Simulation summary

tetragonal ZrNbSn (space group I4/mmm, No. 139) was studied in rVV10, where its calculated energy band gap equals 0.00 eV. AuBe (space group P213) was studied in HSE12, where its calculated energy band gap equals 0.00 eV. Measurements on AuBe (P213) find a band gap of 0 eV (a metal, no gap). rhombohedral ordered Hg0.4Zn0.6S0.2Se0.8 (space group R3m, No. 160) ((11-20)-plane biaxial strain: +1.2%) was studied in r2SCAN meta-GGA, where its calculated energy band gap equals 0.23 eV. BaSe3 (space group P4/mbm) was studied in r2SCAN meta-GGA, where its calculated energy band gap equals 1.12 eV. When BaSe3 (P-421m) is measured, the band gap is 1.6 eV (powder, optical absorption edge).